Calculations on orthorhombic ZrNbB2 (Amm2) with v2-sregTM yield a density of electronic states g(E) within roughly 0.4 eV on either side of the Fermi level of 0.410 states/eV per atom.

Calculations on a neutral fluorine monovacancy (5-fold site) in tetragonal Cs2ZnF5 (P4/mmm) (periodic cell with 32 atoms) with DFT-PBEsol yield a density of electronic states g(E) within roughly 0.4 eV on either side of the Fermi level of 0.536 states/eV per atom.

With HSE12s, we obtain for a neutral W vacancy in WMo3N2 (P-4m2) (24-atom cell) a density of electronic states g(E) within roughly 0.4 eV on either side of the Fermi level of 0.444 states/eV per atom.

With DFT-r2SCAN, we obtain for a neutral gold monovacancy in cubic SrAuBi (F-43m) (periodic cell with 24 atoms) a density of electronic states g(E) within roughly 0.4 eV on either side of the Fermi level of 0.193 states/eV per atom.

Calculations on a neutral titanium-on-aluminum antisite defect in tetragonal LaTiAlGe2 (I-4m2) (periodic cell with 25 atoms) with r2SCAN+SOC yield a density of electronic states g(E) within roughly 0.4 eV on either side of the Fermi level of 0.696 states/eV per atom.

Calculations on rhombohedral Y5P4Sb (R-3m) with r2SCAN+SOC yield a density of electronic states g(E) within roughly 0.4 eV on either side of the Fermi level of 0.140 states/eV per atom.

Measurements on Ni3Al (Pm-3m) find an ordered moment of 0.075 μB (cubic Cu3Au type (L1_2), for Ni, magnetisation). With optB88-vdW, we obtain for gamma′-trinickel aluminide (Pm-3m) a density of electronic states g(E) within roughly 0.4 eV on either side of the Fermi level of 0.924 states/eV per atom and a largest single-site spin moment (m_max) of 0.247 Bohr magnetons.

Calculations on C substituting for Ge (next to 4 Ge, 2 Mo, 1 Si and 3 W) in WMo2Ge4Si2 (Fmm2) (25% C) with DFT-HSE06 yield a density of electronic states g(E) within roughly 0.4 eV on either side of the Fermi level of 0.283 states/eV per atom.

With BLYP, we obtain for gallium substituting for silicon in tetragonal NaAlSi (P4/nmm) (1 out of 8) a density of electronic states g(E) within roughly 0.4 eV on either side of the Fermi level of 0.164 states/eV per atom.

With HSE06+D3(BJ), we obtain for chlorine substituting for sulfur (site 3 of 4) in orthorhombic Nb2MoReS8 (Imm2) (1 out of 16) (remark: doubtful: the cell isn't fully relaxed) a density of electronic states g(E) within roughly 0.4 eV on either side of the Fermi level of 0.259 states/eV per atom.

Calculations on Zr substituting for Ca in CaYNi2As2 (P-3m1) (1 in 4) with HSE03 yield a density of electronic states g(E) within roughly 0.4 eV on either side of the Fermi level of 0.263 states/eV per atom.

Calculations on orthorhombic Ta2NbC3 (Cmcm) with DFT-PBEsol yield a density of electronic states g(E) within roughly 0.4 eV on either side of the Fermi level of 0.316 states/eV per atom.

With DFT-PBEsol, we obtain for a neutral tantalum-on-ruthenium antisite defect (next to 4 Ta and 4 Ti) in trigonal Ti3Ta2NbRu6 (P-3m1) (periodic cell with 36 atoms) a density of electronic states g(E) within roughly 0.4 eV on either side of the Fermi level of 0.848 states/eV per atom.

Calculations on cubic V2W (Fd-3m) with MS0 yield a density of electronic states g(E) within roughly 0.4 eV on either side of the Fermi level of 0.646 states/eV per atom.

Calculations on tin substituting for gallium in orthorhombic LaPd4Ga (Cmmm) (25% Sn doping) with HSE12s yield a density of electronic states g(E) within roughly 0.4 eV on either side of the Fermi level of 0.316 states/eV per atom.

Calculations on iron substituting for palladium in tetragonal Pd2CuAl (I4/mmm) (25% Fe doping) with DFT (LDA) yield a density of electronic states g(E) within roughly 0.4 eV on either side of the Fermi level of 0.582 states/eV per atom, a near-EF spin polarization of -53.59 %, a total spin magnetic moment of the cell of 1.957 Bohr magnetons and a largest single-site spin moment (m_max) of 2.000 Bohr magnetons.

With DFT (LDA), we obtain for a neutral calcium monovacancy in tetragonal SrCa2Au (P4/mmm) (periodic cell with 32 atoms) a density of electronic states g(E) within roughly 0.4 eV on either side of the Fermi level of 0.912 states/eV per atom.

With HISS, we obtain for gallium substituting for indium (next to 2 In, 6 La and 4 Rh) in monoclinic La2Rh2In3 (C2/m) (8.33% Ga doping) a density of electronic states g(E) within roughly 0.4 eV on either side of the Fermi level of 0.489 states/eV per atom.

Calculations on a neutral ruthenium monovacancy (next to 8 Al) in orthorhombic RuCoAl2 (Pmm2) (periodic cell with 24 atoms) with DFT-PBEsol yield a density of electronic states g(E) within roughly 0.4 eV on either side of the Fermi level of 0.581 states/eV per atom.

With HISS, we obtain for gallium substituting for tin in A15 triniobium tin (1 out of 8) a density of electronic states g(E) within roughly 0.4 eV on either side of the Fermi level of 0.895 states/eV per atom.

Calculations on palladium substituting for molybdenum in β-molybdenum diboride (R-3m) (12.5% Pd doping) with r2SCAN+SOC yield a density of electronic states g(E) within roughly 0.4 eV on either side of the Fermi level of 0.350 states/eV per atom.

Calculations on monoclinic Ca2LaCu4Ga2 (C2/m) with TM yield a density of electronic states g(E) within roughly 0.4 eV on either side of the Fermi level of 0.587 states/eV per atom.

With optPBE-vdW, we obtain for Sn substituting for S in 2H-TaS2 (P63/mmc) (25% Sn) a density of electronic states g(E) within roughly 0.4 eV on either side of the Fermi level of 0.532 states/eV per atom.

Calculations on a neutral rhodium-on-sulfur antisite defect in tetragonal PdRh2S4 (I41/amd) (periodic cell with 28 atoms) with DFT-PBEsol yield a density of electronic states g(E) within roughly 0.4 eV on either side of the Fermi level of 0.723 states/eV per atom.

With r2SCAN+D3(BJ), we obtain for trigonal MoVSe4 (P-3m1) a density of electronic states g(E) within roughly 0.4 eV on either side of the Fermi level of 0.156 states/eV per atom, a near-EF spin polarization of -23.42 % and a largest single-site spin moment (m_max) of 1.089 Bohr magnetons.

Calculations on tetragonal Pd5AuIn2 (I4/mmm) with LAK (remark: doubtful) yield a density of electronic states g(E) within roughly 0.4 eV on either side of the Fermi level of 0.397 states/eV per atom.

With r2SCAN+D3(BJ), we obtain for a neutral S vacancy in Hf2STe3 (C2/m) (36-atom cell) a density of electronic states g(E) within roughly 0.4 eV on either side of the Fermi level of 0.301 states/eV per atom.

Calculations on orthorhombic GdPd2SiGe (Cmcm) with BLYP+U yield a density of electronic states g(E) within roughly 0.4 eV on either side of the Fermi level of 0.505 states/eV per atom, a near-EF spin polarization of -4.99 % and a largest single-site spin moment (m_max) of 6.907 Bohr magnetons.

With DFT-HSE06, we obtain for a neutral gallium-on-hafnium antisite defect (6-fold site) in hexagonal Hf3GaC2 (P63/mmc) (periodic cell with 36 atoms) a density of electronic states g(E) within roughly 0.4 eV on either side of the Fermi level of 0.201 states/eV per atom.

With mBEEF, we obtain for orthorhombic Ti4Pd3Pt (Fmm2) a density of electronic states g(E) within roughly 0.4 eV on either side of the Fermi level of 0.992 states/eV per atom.

With DFT-PBEsol, we obtain for tetragonal Co4Pt5Ni4 (I4/m) a density of electronic states g(E) within roughly 0.4 eV on either side of the Fermi level of 1.213 states/eV per atom, a near-EF spin polarization of -54.11 % and a largest single-site spin moment (m_max) of 1.823 Bohr magnetons.

With DFT-PBEsol, we obtain for Y4Rh3Pt (P4/mmm) a density of electronic states g(E) within roughly 0.4 eV on either side of the Fermi level of 0.488 states/eV per atom.